{"formula": "Au2In2SnBi intermetallic", "sg": "R3m", "case": "(11-20) surface, 6.9-Å-thick slab", "xc": "PBEsol", "calculated bandgap [eV]": 0.00}
{"formula": "hafnium tantalum tungsten carbide (HfTa3WC5)", "sg": "I4mm", "xc": "HSE06", "calculated bandgap [eV]": 0.00}
{"formula": "Ba8S7O", "sg": "P-3m1", "xc": "HSE06", "calculated bandgap [eV]": 2.76}
{"formula": "MgTaRuIr", "sg": "F-43m", "case": "(110) surface, 19.8 Å film", "xc": "HSE06", "calculated bandgap [eV]": 0.00}
{"formula": "PdNi4Cu4 intermetallic", "sg": "I4/mmm", "case": "(001) surface, 7.1-Å-thick slab", "xc": "HSE06", "calculated bandgap [eV]": 0.00}
{"formula": "potassium chromium hydride (K3CrH6)", "sg": "Fm-3m", "case": "(110) surface, 8.9-Å-thick slab", "xc": "HSE12s", "calculated bandgap [eV]": 3.65}
{"formula": "zirconium iron silicide (ZrFe4Si2)", "sg": "P4_2/mnm", "xc": "r2SCAN", "calculated bandgap [eV]": 0.00}
{"formula": "ScCuSeS", "sg": "Cm", "xc": "r2SCAN", "calculated bandgap [eV]": 0.98}
{"formula": "Sn2Te3", "sg": "R-3m", "case": "sheet, 2 layers", "xc": "MS1", "calculated bandgap [eV]": 0.00}
{"formula": "CaCoSi", "sg": "P4/nmm", "case": "(100) surface, 17.4 Å film", "xc": "MS-PBEl", "calculated bandgap [eV]": 0.00}
{"formula": "Hg2Zn3Se5", "sg": "Imm2", "case": "(100) surface, 6.2 Å film", "xc": "LDA", "calculated bandgap [eV]": 1.19}
{"formula": "strontium sulfide", "case": "(001)-oriented film, ~15 Å thick", "xc": "PBEsol", "calculated bandgap [eV]": 2.35}
{"formula": "MgCd2HgTe4", "case": "(11-20) film, about 9 Å thick", "xc": "r2SCAN", "calculated bandgap [eV]": 1.74}
{"formula": "rubidium sodium iridium bromide (Rb2NaIrBr6)", "sg": "P-3m1", "case": "(10-10) surface, 6.4-Å-thick slab", "xc": "r2SCAN+SOC", "calculated bandgap [eV]": 1.93}
{"formula": "CaNiIn2 intermetallic", "sg": "Cmcm", "case": "(001) surface, 15.0-Å-thick slab", "xc": "PBEsol", "calculated bandgap [eV]": 0.00}
{"formula": "lanthanum cobalt germanide (LaCoGe3)", "sg": "I4mm", "case": "(100) surface, 6.5-Å-thick slab", "expt.": "bulk LaCoGe3 (I4mm): band gap 0 eV (a metal, no gap)", "xc": "r2SCAN+rVV10", "calculated bandgap [eV]": 0.00}
{"formula": "YScFe2CGe2", "sg": "Cm", "case": "(010) surface, 7.7 Å film", "xc": "HSE03", "calculated bandgap [eV]": 0.00}
{"formula": "zirconium monosulfide", "sg": "P4/nmm", "case": "(100) surface, 5.4-Å-thick slab", "expt.": "bulk ZrS (NaCl type, Fm-3m): band gap 0 eV (a metal, no gap)", "xc": "PBEsol", "calculated bandgap [eV]": 0.00}
{"formula": "CuIrBa2S5O", "sg": "Cm", "xc": "PBEsol", "calculated bandgap [eV]": 0.00}
{"formula": "SnGe8C", "sg": "R3m", "xc": "r2SCAN", "calculated bandgap [eV]": 0.00}
{"formula": "MgLaRu intermetallic", "sg": "P-62m", "case": "(10-10) surface, 18.8-Å-thick slab", "xc": "HSE06", "calculated bandgap [eV]": 0.00}
{"formula": "Pd2Cu2Sn intermetallic", "sg": "C2/m", "xc": "r2SCAN+SOC", "calculated bandgap [eV]": 0.00}
{"formula": "TaRuRhGa intermetallic", "sg": "I-4m2", "xc": "AM05", "calculated bandgap [eV]": 0.00}
{"formula": "Ca2IrPtSn4 intermetallic", "sg": "Amm2", "xc": "HISS+SOC", "calculated bandgap [eV]": 0.00}
{"formula": "Pd3NiZn2 intermetallic", "sg": "Cmmm", "case": "(010) surface, 12.7-Å-thick slab", "xc": "r2SCAN", "calculated bandgap [eV]": 0.00}
{"formula": "ordered Hf0.8Ti0.2Zn", "sg": "P4/mmm", "case": "(101) surface, 12.6-Å-thick slab", "xc": "HSE06", "calculated bandgap [eV]": 0.00}
{"formula": "CrVCl4I2", "sg": "C2/m", "xc": "HSE06", "remark": "not the ground state", "calculated bandgap [eV]": 1.88}
{"formula": "tantalum nickel sulfide (TaNi2S3)", "sg": "P2_1/m", "case": "nanosheet, layer number N = 1", "xc": "HSE06+D3(BJ)", "calculated bandgap [eV]": 0.00}
{"formula": "HgPb2S2I2", "sg": "C2/m", "case": "(010) surface, 8.9-Å-thick slab", "xc": "HISS", "calculated bandgap [eV]": 3.33}
{"formula": "Sn2Ir2Ti2LiNa", "sg": "P-4m2", "xc": "HSE06", "calculated bandgap [eV]": 1.78}
{"formula": "uranium monosilicide", "sg": "Pnma", "xc": "HSE06", "calculated bandgap [eV]": 0.00}
{"formula": "NbW5Mo4 intermetallic", "sg": "P4/mmm", "case": "(110) surface, 4.5-Å-thick slab", "xc": "HISS", "calculated bandgap [eV]": 0.00}